Calculated properties

Zn3Be2S4Se (R3m, #160)
functional: DFT (PBEsol)
lattice constant a: 3.683 Å
lattice constant c: 45.37 Å
density: 3.939 g/cm³
mean distance to the nearest neighbour: 2.197 Å
shortest distance from Be to its first shell of neighbours: 2.081 Å
longest distance from Be to its first shell of neighbours: 2.250 Å

tetragonal tungsten silicide
functional: DFT (PBEsol)
lattice constant a: 3.204 Å
lattice constant c: 7.820 Å
density: 9.930 g/cm³
mean distance to the nearest neighbour: 2.596 Å
observed: a = 3.214, c = 7.831 Å (tetragonal MoSi2-type, powder X-ray diffraction), density = 9870 kg/m³ (C11b)